Calculated properties

Task: estimate the r²SCAN result for Ti4C (Pm-3m).
Answer: computed band gap 0.00 eV

Task: estimate the optPBE-vdW result for orthorhombic Zr4AuCu (Cmmm).
Answer: DOS near E_F (about ±0.2 eV) 0.649 states/eV per atom

Task: estimate the HSE06+D3(BJ) result for alpha-HgS (+0.8% (11-20) biaxial strain) (remark: without LO-TO splitting).
Answer: highest Γ-point phonon frequency 351 cm^-1
Measurements on unstrained HgS (P3121) find a highest zone-centre phonon of 342 cm⁻¹ (Raman and infrared spectroscopy).

Task: estimate the optB86b-vdW result for tetragonal Y3Au2In (P4/mmm).
Answer: DOS near E_F (about ±0.4 eV) 0.729 states/eV per atom

Task: estimate the r²SCAN result for Y3CuAl3Sn2 (P-62m).
Answer: volume 21.8 Å³/atom

Task: estimate the GGA-PBEsol result for rhombohedral MgGeN2 (R-3m).
Answer: conduction-band effective mass 0.39 m₀

Q: What does PET-MAD-S 1.6 (machine-learned potential) give for Cs2RbRhF6 (R-3) (remark: doubtful)?
A: The heat of formation is -2.66 eV per atom.

Task: estimate the GGA-PBEsol result for trigonal Cs3F2Cl (P-3m1).
Answer: elastic stiffness constant C33 30.81 GPa, elastic stiffness constant C44 13.08 GPa, Poisson's ratio (Voigt–Reuss–Hill average) 0.314, aggregate compressional wave velocity V_P 2.760 km s⁻¹, transverse elastic wave velocity in the polycrystal 1.439 km s⁻¹ and elastic-constant Debye temperature T_D 153.4 K

Task: estimate the AM05+SOC result for tetragonal LaPdMnGe2 (I-4m2) (-1% (110) biaxial strain).
Answer: magnetic moment per atom 0.76 μB per atom

Q: What does HSE give for cubic Cs2Pb2O3 (I2_13)?
A: The heat of formation is -1.20 eV per atom.

Task: estimate the r²SCAN result for KNaNb2O6 (Pm) (-1.5% biaxial strain in the (001) plane) (remark: without LO-TO splitting).
Answer: highest Γ-point phonon frequency 879 cm^-1

Q: What does PET-OMAD-S (machine-learned potential) give for rhombohedral SnCd4Se2Te3 (R3m)?
A: The heat of formation is -0.34 eV per atom.